Computed values

GaAlSSe2 in Cc, -1.5% equibiaxial strain in (001); PBE0-1/3 (remark: without LO-TO splitting); highest phonon wavenumber at q = 0 (without LO–TO splitting) 497 cm-1
pyrochlore Cd2Ta2O7; r2SCAN+D3(BJ)-ATM (remark: without LO-TO splitting); highest phonon wavenumber at q = 0 (without LO–TO splitting) 926 cm-1
YAlO3 in P3m1; GAM (remark: without LO-TO splitting); highest phonon wavenumber at q = 0 (without LO–TO splitting) 784 cm-1
MgAgAl4 in C2/m, +2.4% equibiaxial strain in (001); r2SCAN (remark: without LO-TO splitting); highest phonon wavenumber at q = 0 (without LO–TO splitting) 325 cm-1
SnGe4Pb in Imm2, at a pressure of 3 GPa; SevenNet-l3i5 (machine-learned potential) (remark: without LO-TO splitting); highest phonon wavenumber at q = 0 (without LO–TO splitting) 241 cm-1
PbBiO2F in P21/m, +1.5% uniaxial strain along [001], other dimensions held; r2SCAN (remark: without LO-TO splitting); highest phonon wavenumber at q = 0 (without LO–TO splitting) 480 cm-1
LuMoO4Br in P-1, +0.8% [001] uniaxial strain; HSE06 (remark: without LO-TO splitting); highest phonon wavenumber at q = 0 (without LO–TO splitting) 989 cm-1
InAlSe2Te in Cm; r2SCAN+D3(BJ) (remark: without LO-TO splitting); highest phonon wavenumber at q = 0 (without LO–TO splitting) 322 cm-1
ordered Si0.5Ge0.25Sn0.25 in R-3m; PBEsol (remark: without LO-TO splitting); highest phonon wavenumber at q = 0 (without LO–TO splitting) 460 cm-1
L12 TiAl3 in Pm-3m; PET-OMat-S (machine-learned potential) (remark: without LO-TO splitting); highest phonon wavenumber at q = 0 (without LO–TO splitting) 337 cm-1
CuAlS2 in P3m1; r2SCAN (remark: without LO-TO splitting); highest phonon wavenumber at q = 0 (without LO–TO splitting) 450 cm-1; vs experiment: CuAlS2 (I-42d): highest zone-centre phonon 446 cm⁻¹ (single crystal, 300 K, Raman scattering)
CaAu2InS4 in I-42m; PBEsol (remark: without LO-TO splitting); highest phonon wavenumber at q = 0 (without LO–TO splitting) 316 cm-1
BAlAs2 in Pmm2, -1.5% equibiaxial strain in (001); r2SCAN (remark: without LO-TO splitting); highest phonon wavenumber at q = 0 (without LO–TO splitting) 633 cm-1
HfZrTiS6 in P312; r2SCAN+D3(BJ) (remark: without LO-TO splitting); highest phonon wavenumber at q = 0 (without LO–TO splitting) 341 cm-1
NbCoRuSi2 in I-4m2, fixed NbCoNiSi2 cell; HSE06 (remark: doubtful: the cells may be in different spin or electronic states, so their differences needn't come from the stated change; without LO-TO splitting); highest phonon wavenumber at q = 0 (without LO–TO splitting) 586 cm-1
Ti4In3 in P6/mmm; MACE-MPA-0 (machine-learned potential) (remark: without LO-TO splitting); highest phonon wavenumber at q = 0 (without LO–TO splitting) 255 cm-1
SnF4 in I-43m; HSE06+D3 (remark: without LO-TO splitting); highest phonon wavenumber at q = 0 (without LO–TO splitting) 613 cm-1
Y3Si2N3O4 in I-4m2; MACE-MPA-0 (machine-learned potential) (remark: without LO-TO splitting); highest phonon wavenumber at q = 0 (without LO–TO splitting) 953 cm-1
Zn5S2SeTe2 in R3m, +1.5% [1-100] uniaxial strain, lateral dimensions fixed; MACE-MPA-0+D3(BJ) (machine-learned potential) (remark: without LO-TO splitting); highest phonon wavenumber at q = 0 (without LO–TO splitting) 306 cm-1
Al3PAsSb in C222, -3% [010] uniaxial strain; PBEsol (remark: without LO-TO splitting); highest phonon wavenumber at q = 0 (without LO–TO splitting) 395 cm-1
SrAuP in P6_3/mmc; N12 (remark: without LO-TO splitting); highest phonon wavenumber at q = 0 (without LO–TO splitting) 223 cm-1
La4CS2 in Cmmm; PBEsol (remark: without LO-TO splitting); highest phonon wavenumber at q = 0 (without LO–TO splitting) 349 cm-1
InGa2Te2Se in Cm, -3% equibiaxial strain in (001); r2SCAN+D3(BJ) (remark: without LO-TO splitting); highest phonon wavenumber at q = 0 (without LO–TO splitting) 286 cm-1
CuAg8 in I4/mmm; r2SCAN (remark: without LO-TO splitting); highest phonon wavenumber at q = 0 (without LO–TO splitting) 159 cm-1
CdZn3W4O16 in P2, +2% biaxial strain in the (100) plane; PBEsol (remark: without LO-TO splitting); highest phonon wavenumber at q = 0 (without LO–TO splitting) 874 cm-1
MoGe in P2_13; PBEsol (remark: without LO-TO splitting); highest phonon wavenumber at q = 0 (without LO–TO splitting) 308 cm-1
chalcopyrite CdSnAs2, +3% [110] uniaxial strain, lateral dimensions fixed; r2SCAN (remark: without LO-TO splitting); highest phonon wavenumber at q = 0 (without LO–TO splitting) 217 cm-1
SrAg2S2 in P-3m1; optB88-vdW (remark: without LO-TO splitting); highest phonon wavenumber at q = 0 (without LO–TO splitting) 249 cm-1
Ba2Sn3O8 in C2/m; r2SCAN (remark: without LO-TO splitting); highest phonon wavenumber at q = 0 (without LO–TO splitting) 619 cm-1
Ta2Ti3CN4 in P3m1; MACE-MPA-0 (machine-learned potential) (remark: without LO-TO splitting); highest phonon wavenumber at q = 0 (without LO–TO splitting) 545 cm-1
Mg2ScZrAu2In2 in P-4m2; PET-OMat-S (machine-learned potential) (remark: without LO-TO splitting); highest phonon wavenumber at q = 0 (without LO–TO splitting) 235 cm-1
Pb3CdSe2Te2 in R-3m; GFN1-xTB (tight binding) (remark: without LO-TO splitting); highest phonon wavenumber at q = 0 (without LO–TO splitting) 171 cm-1